{"compound": "InGaAl₂N₄", "space_group": "#121", "method": "PBEsol", "remark": "without LO-TO splitting", "ω_max(Γ) [cm-1]": 658}
{"compound": "aluminium antimonide", "observed": "volume 28.86 Å³/atom (diffraction)", "method": "PBE", "volume per atom [Å3/atom]": 30.1}